vdW-DF-C09 run on Pt2AuHg3 intermetallic (P4/mmm), external pressure of 3 GPa finished: mean atomic volume = 17.5 Å³/atom
WC run on KGaSe2 (C2/c) finished: mean atomic volume = 29.4 Å³/atom
HSE06 run on HfTiMoPt (P4mm) finished: mean atomic volume = 16.8 Å³/atom
PBEsol run on ordered W1.5Mo1.5AlC2 (P-3m1) finished: mean atomic volume = 12.3 Å³/atom
PBEsol run on Ba2SrPd6Sn3 intermetallic (C2/m) finished: mean atomic volume = 24.5 Å³/atom
r2SCAN run on ZnInGaSeS2Te (P1) finished: mean atomic volume = 26.1 Å³/atom
B1WC run on Rb4HCl2Br (P2/m), -1% axial strain in the [100] direction finished: mean atomic volume = 35.0 Å³/atom
SevenNet-l3i5+D3(BJ) (machine-learned potential) run on lithium silver zirconium selenide LiAg3ZrSe4 (P-43m) finished: mean atomic volume = 25.1 Å³/atom
rVV10 run on AsSb3Se3Te3 (Pm) finished: mean atomic volume = 30.4 Å³/atom
GAM run on face-centered cubic Au finished: mean atomic volume = 18.8 Å³/atom; vs lab value: volume 16.96 Å³/atom (diffraction)
r2SCAN run on Hg7S2Te5 (R3m) finished: mean atomic volume = 32.7 Å³/atom
r²SCAN+rVV10 run on TaIrAl intermetallic (P-62m) finished: mean atomic volume = 15.4 Å³/atom
GFN1-xTB (tight binding) run on ordered In0.25Al0.5Ga0.25P (Pmm2) finished: mean atomic volume = 22.7 Å³/atom
mBEEF run on RbAlPH (P6_3mc) finished: mean atomic volume = 22.1 Å³/atom
AM05 run on cesium lead antimonide CsPbSb (P6_3mc) finished: mean atomic volume = 42.9 Å³/atom
vdW-DF3-opt1 run on ordered CuSn0.5Ge0.5P2 (I-4) finished: mean atomic volume = 19.8 Å³/atom
AM05+SOC run on MgZnSn intermetallic (F-43m) finished: mean atomic volume = 21.5 Å³/atom
PET-OMat-S (machine-learned potential) run on W2Nb4C5Si (P3m1) finished: mean atomic volume = 12.1 Å³/atom
r2SCAN run on Sc4Au3Cd intermetallic (R-3m), external pressure of 3 GPa finished: mean atomic volume = 19.4 Å³/atom
PBEsol run on GaGe2Sb (I-42d) finished: mean atomic volume = 25.9 Å³/atom
OFR2 run on Ti2TaMo3 (Cmmm), +2% uniaxial strain along [100] finished: mean atomic volume = 15.9 Å³/atom
r2SCAN run on Si2C3 (C2/m) finished: mean atomic volume = 10.0 Å³/atom
r²SCAN+D3(BJ) run on HfSn2S4Se2 (Cm) finished: mean atomic volume = 24.1 Å³/atom
r2SCAN run on ordered Mg0.5Zn0.5Se (P3m1), external pressure of 3 GPa finished: mean atomic volume = 23.3 Å³/atom
HISS run on Na2In2OSe3 (C2) finished: mean atomic volume = 25.5 Å³/atom
PBEsol run on HfSH2 (I4mm) finished: mean atomic volume = 11.3 Å³/atom
r2SCAN run on ordered AlP0.5Sb0.5 (R3m), -3% (10-10) biaxial strain finished: mean atomic volume = 23.8 Å³/atom
HSE06 run on rhodium copper telluride RhCuTe4 (P2/m), +1.6% axial strain in the [100] direction finished: mean atomic volume = 25.8 Å³/atom
r2SCAN run on ordered In0.8Ga0.2As (Imm2) finished: mean atomic volume = 27.3 Å³/atom
LDA run on silver magnesium aluminum selenide AgMg2AlSe4 (I-42m) finished: mean atomic volume = 24.3 Å³/atom
HSE03 run on CsAgAsCl6 (C2), +1% axial strain in the [001] direction finished: mean atomic volume = 34.9 Å³/atom
r²SCAN+D3(BJ) run on ScZr2ZnCu2Al3 (Amm2) finished: mean atomic volume = 16.6 Å³/atom